Computed values

[r2SCAN+rVV10, from the Fermi surface] BaGe3 (space group #194): mean plasma frequency = 5.81 eV
[r2SCAN+rVV10] WC-type osmium monoboride: cell volume per atom = 10 Å³/atom
[r²SCAN] BaAg2S2 (space group P-3m1): ΔE_f = -1.1 eV/atom
[rev-vdW-DF2] TiSeCl (space group Pmmn): ΔE_f = -1.5 eV/atom
[r2SCAN+rVV10] Mg2ZnAs2 (space group #122): ΔE_f = -0.6 eV/atom
[r2SCAN+rVV10] strontium aluminosilicate (space group #15): cell volume per atom = 13 Å³/atom
[G0W0 from r2SCAN] AgBSe2 (space group #122): G0W0-corrected r2SCAN minimum direct band gap = 2.83 eV, energy difference between the lowest direct and fundamental quasiparticle gaps (G₀W₀, r²SCAN starting point) = 0.00 eV
[DD-r2SCANH with spin-orbit coupling] Ba3W2O9 (space group #166): difference between the lowest direct and fundamental band gaps (E_dir − E_g) in DD-r2SCANH = 0.00 eV
[r²SCAN] tungsten oxytribromide (space group #102): density ρ = 5.38 g cm⁻³, energy relative to the most stable decomposition products = 12 meV/atom, E_coh per atom = 4.05 eV/atom; vs measured: WOBr3 (phase not stated): density = 5.87 g/cm³
[HSE06+D3] 3R-zirconium dichloride: static relative permittivity = 9
[r²SCAN] Li3ZnGa2 (space group #141): density ρ = 4.36 g cm⁻³, energy relative to the most stable decomposition products = -4 meV/atom, E_coh per atom = 2.34 eV/atom, electronic DOS g(E_F) = 0.18 per eV per atom
[r2SCAN+rVV10] PrRuRh2B2 (space group #180): density ρ = 9.73 g cm⁻³, energy relative to the most stable decomposition products = 1 meV/atom, electronic DOS g(E_F) = 0.31 per eV per atom
[r2SCAN, for the best-conducting or the mean polarisation] Ca3MgHg4 (space group #229): E_pl of the lowest plasmon mode (best-conducting or average polarization) = 7.42 eV
[PBEsol, at 300 K with vibrations] niobium monoxide (space group #221): atomic volume at 300 K with phonon contributions (PBEsol) = 12.37 Å³/atom; vs measured: volume = 12.44 Å³/atom (diffraction)
[r2SCAN, an upper bound] DyBiO3 (space group R3c): ferroelectric double-well depth = 148.2 meV/atom, polarisation reversal barrier = 148.2 meV/atom
[r²SCAN] PtAg (space group #187): density ρ = 15.66 g cm⁻³, energy relative to the most stable decomposition products = 11 meV/atom, E_coh per atom = 4.35 eV/atom, electronic DOS g(E_F) = 0.39 per eV per atom